At the DFT (r2SCAN) level, B3As2P in I-4m2 (temperature: 300) shows a κL,c(300 K) from DFT (r2SCAN) + phonon BTE of 209.64 W/mK. At the DFT (r2SCAN) level, Li8ZrW6N12 in C2/m (temperature: 300) shows a κL,c(300 K) from DFT (r2SCAN) + phonon BTE of 6.47 W/mK. According to DFT (r2SCAN), Ag2CuTaTe4 in P-42m (temperature: 300) has a κL,c(300 K) from DFT (r2SCAN) + phonon BTE of 3.18 W/mK. According to DFT (r2SCAN), marcasite iron ditelluride (temperature: 300) has a κL,c(300 K) from DFT (r2SCAN) + phonon BTE of 18.34 W/mK. When it is measured, the thermal conductivity is 3.36 W/(m K) (polycrystal, 300 K, measured total). According to r2SCAN+rVV10, Li5SrMgBi2Sb in R3m (temperature: 300) has a κL,c(300 K) from DFT (r2SCAN) + phonon BTE of 1.15 W/mK. At the DFT (r2SCAN) level, Ca2Pt3O8 in R-3m (temperature: 300) shows a κL,c(300 K) from DFT (r2SCAN) + phonon BTE of 16.05 W/mK. According to DFT (r2SCAN), gallium arsenate in Cmmm (temperature: 300, grain: 20) has a κL,c(300 K) from DFT (r2SCAN) + phonon BTE of 40.92 W/mK. At the DFT (r2SCAN) level, BaWSiN4 in P63 (temperature: 300) shows a κL,c(300 K) from DFT (r2SCAN) + phonon BTE of 2.90 W/mK.